Simulation summary

Within mBJ, AlGaScN3 (P3m1) is found to have a theoretical smallest direct gap of 2.872 eV.
Within HSE06 hybrid DFT, Cu2ZnSiS4 (Pmn2_1) is found to have a theoretical smallest direct gap of 2.715 eV. Experimentally, it has a smallest direct gap of 3.48 eV (wurtz-stannite, single crystal, E parallel to c, extrapolated to 0 K, piezoreflectance).
Within r²SCAN+D3(BJ)-ATM, Cs3At2IBr3Cl3 (Cm) is found to have a theoretical smallest direct gap of 2.224 eV.
Within DFT (PBEsol), Al2InPAs2 (P3m1) (+2% strain applied along the [0001] axis) is found to have a theoretical smallest direct gap of 0.737 eV.
Within PBEsol+D3(BJ), Al2BP3 (I-4m2) is found to have a theoretical smallest direct gap of 0.845 eV.
Within DFT-LDA, ordered AgGe0.5Si0.5S2 (Fmm2) is found to have a theoretical smallest direct gap of 1.042 eV.
Within SOGGA, In4GaP4As (Imm2) (on the lattice of In4GaP4Sb) is found to have a theoretical smallest direct gap of 0.286 eV.
Within PBE0, RhAgCs2F6 (Fm-3m) (keeping the Cs2KRhF6 lattice) is found to have a theoretical smallest direct gap of 4.263 eV.
tetragonal magnesium fluoride (Pnnm before geometry optimization) was studied in WC, where its theoretical smallest direct gap equals 7.090 eV. Experimentally, MgF2 (P42/mnm) has an optical gap of 11.8 eV (single crystal, approximate one-photon absorption edge).
Within DFT (PBEsol), MgHgS2 (P3m1) (+2.25% uniaxial strain along [1-100]) is found to have a theoretical smallest direct gap of 0.494 eV.
Within HSE06 hybrid DFT, ordered Mg0.5Hg0.5Te (P-4m2) ((001)-plane biaxial strain: +0.5%) is found to have a theoretical smallest direct gap of 1.357 eV, an energy relative to the unstrained cell of 0.221 meV/atom and a mean in-plane stress, positive in tension of 0.204 GPa.
ordered MgS0.5Se0.5 (R-3m) (+1% (0001) biaxial strain, out-of-plane dimension fixed) was studied in HSE06 hybrid DFT, where its theoretical smallest direct gap equals 3.662 eV, its energy relative to the unstrained cell equals 1.916 meV/atom and its mean in-plane stress, positive in tension equals 1.754 GPa.
Within mTASK, Mg3VO4 (P2/c) (-1.2% biaxial strain in the (100) plane) is found to have a theoretical smallest direct gap of 3.426 eV.
Within HSE06 hybrid DFT, c-boron phosphide ((111)-plane biaxial strain: -3.6%) is found to have a theoretical smallest direct gap of 3.698 eV. As measured, BP (F-43m) has a smallest direct gap of 4.25 eV (film, photo- and electroreflectance).
In6N5P (P31m) was studied in r²SCAN+rVV10 (remark: doubtful: the gap is so narrow that the bands may be crossed or inverted), where its theoretical smallest direct gap equals 0.039 eV.
Within rVV10, HfAs2O6F2 (P-3m1) (keeping the HfP2O6F2 lattice) (remark: doubtful: two programs disagree under rVV10) is found to have a theoretical smallest direct gap of 3.602 eV.
Within r²SCAN+D3(BJ), SnLaSbSe6 (P312) is found to have a theoretical smallest direct gap of 0.411 eV.
Within LC-ωPBE, Y2C3N6 (C2/m) is found to have a theoretical smallest direct gap of 8.967 eV.
Within HISS+SOC, LiSr2O2Br (R-3m) is found to have a theoretical smallest direct gap of 5.208 eV.
Within DFT-LDA, Hf3SSe5 (P3m1) (under 2 GPa pressure) is found to have a theoretical smallest direct gap of 1.117 eV.
GaAl4N5 (Immm) (-3% uniaxial strain along [010]) was studied in TM, where its theoretical smallest direct gap equals 3.493 eV.
Within HSE06 hybrid DFT, rutile-type zirconia (P4_2/mnm) ((001)-plane biaxial strain: +2%) is found to have a theoretical smallest direct gap of 5.110 eV. When unstrained ZrO2 (monoclinic, P21/c) is measured, the smallest direct gap is 5.3 eV (electron energy loss spectroscopy).
BeTe (F-43m) (+1.5% shear strain between [110] and [001]) was studied in revPBE0, where its theoretical smallest direct gap equals 5.051 eV, its energy relative to the unstrained cell equals 0.853 meV/atom and its shear stress equals 0.778 GPa. When unstrained BeTe (zinc blende, F-43m) is measured, the smallest direct gap is 4.1 eV (300 K, optical reflection).
elpasolite Cs2LiYCl6 (Fm-3m) was studied in HSE06@PBE, where its theoretical smallest direct gap equals 6.526 eV. In experiments on it, the band gap is 7.5 eV (estimate from optical spectroscopy).
ordered MoS1.25Se0.75 (P3m1) was studied in rVV10, where its theoretical smallest direct gap equals 0.406 eV.
SnCaAg2S4 (I-42m) was studied in HSE06 hybrid DFT, where its theoretical smallest direct gap equals 2.148 eV.
Within evGW@r²SCAN, GaAl2N3 (Imm2) is found to have a theoretical smallest direct gap of 5.175 eV. In the lab, GaAl2N3 (alloy, P63mc) shows a band gap of 4.87 eV (film, optical transmittance and reflectance).
lithium oxide (P4_2/mnm) (uniaxially strained by +1.5% along [100], zero transverse strain) was studied in DFT (PBEsol), where its theoretical smallest direct gap equals 3.423 eV.
AlB5P5As (Pm) was studied in r2SCAN meta-GGA (remark: doubtful: the gap is so narrow that the bands may be crossed or inverted), where its theoretical smallest direct gap equals 0.266 eV.
ordered Hg0.2Zn0.8S0.2Te0.8 (R3m) (uniaxially strained by +1% along [1-100], zero transverse strain) was studied in HSE06 hybrid DFT, where its theoretical smallest direct gap equals 0.684 eV, its energy relative to the unstrained cell equals 0.692 meV/atom and its uniaxial stress, positive in tension equals 0.767 GPa.
ZnSrAsI (R-3m) was studied in DFT-LDA, where its theoretical smallest direct gap equals 0.284 eV.
Within HSE06+D3(BJ), RaAl2Br6 (R3) (on the lattice of RaGa2Br6) is found to have a theoretical smallest direct gap of 4.446 eV.